| crystal | symmetry | case | method | remark | calculated minimum direct band gap [eV] | experiment |
|---|---|---|---|---|---|---|
| indium gallium phosphide (InGaP2) | Pmn2_1, orthorhombic | under biaxial strain of -2.25% in the (001) plane | HSE06@PBE | - | 1.626 | unstrained InGaP2 (alloy, F-43m): band gap = 1.9 eV (295 K) |
| gallium aluminum phosphide (Ga5AlP6) | Cm, monoclinic | - | GW (G₀W₀@PBE) | - | 2.228 | - |
| lithium tantalum niobium oxide (Li2TaNbO6) | R3, rhombohedral | (0001) plane strained biaxially by +3.6%, remaining dimensions unchanged | HSE06@PBE | - | 5.351 | - |
| Si2GeN4 | P2_1/m, monoclinic | -1% [010] uniaxial strain | HSE06@PBE | - | 5.400 | - |
| hafnium tungsten oxide (HfWO5) | Pm, monoclinic | applied [010]–[001] shear of +3.6% | GGA-PBEsol | - | 1.655 | - |
| tin carbide | P6_3mc, hexagonal | - | HSE06@PBE | - | 1.601 | - |
| bismuth selenide | - | 2D slab | HSEsol | - | 1.722 | - |
| In2GaAlO6 | R3 | - | PBE0 | - | 4.287 | - |
| cinnabar-type mercury selenide | - | same cell size and shape as HgS | PBE+D4 | - | 0.629 | unstrained HgSe (F-43m): band gap = 0.0 eV (zero-gap material) |
| InAlPSb | Pmm2, orthorhombic | (010) plane strained biaxially by +1.5%, remaining dimensions unchanged | HSE | - | 0.778 | - |
| Cd2ZnSTe2 | Imm2, orthorhombic | - | HSE06@PBE | - | 1.510 | - |
| indium gallium aluminum nitride (InGa6AlN8) | P-42m, tetragonal | under biaxial strain of +1.2% in the (001) plane | HSE06@PBE | - | 2.484 | - |
| WSSe | - | sheet | HSEsol | - | 2.137 | - |
| MgTiO3 | P4mm | at 5 GPa | HSE | - | 4.957 | MgTiO3 (R-3) at ambient pressure: band gap = 3.7 eV (298 K) |
| alpha-beryllium iodide | Ibam, orthorhombic | - | HSE06@PBE | - | 4.838 | - |
| Ge4OS3 | Pm, monoclinic | -2.4% [010] uniaxial strain, lateral dimensions fixed | SCAN | - | 1.526 | - |
| LaScBr4Cl2 | Pm, monoclinic | - | HSEsol | - | 3.597 | - |
| GeSi5 | P3m1, trigonal | - | HSE | - | 2.155 | - |
| lutetium tantalate | P-4m2, tetragonal | at p = 6 GPa | GW (G₀W₀@PBE) | doubtful: the step to a band edge, which was taken from another method's bands, may not hold here | 2.402 | - |
| zinc-blende lithium chloride | - | - | WC | - | 5.785 | LiCl (rock-salt, Fm-3m): band gap = 9.5 eV (approximate) |
| hafnium tin oxide (Hf3SnO8) | C2/m, monoclinic | - | HSE06@PBE | - | 4.573 | - |
| scandium aluminum nitride (Sc2AlN3) | P-3m1, trigonal | - | HSE | - | 3.059 | - |
| TaSbO5 | P2/m | - | HSE06@PBE | - | 3.281 | - |
| AsSbSTe2 | R3m, rhombohedral | at p = 3 GPa | HSE06@PBE | doubtful: the step to a band edge, which was taken from another method's bands, may not hold here | 0.199 | - |